CsPrP4O12 (P21/c): theory against experiment

### Volume
| source | value | notes |
|---|---|---|
| r²SCAN0 | 14.3 Å³/atom | calculated |
| expt. | 14.28 Å³/atom | 298 K, diffraction |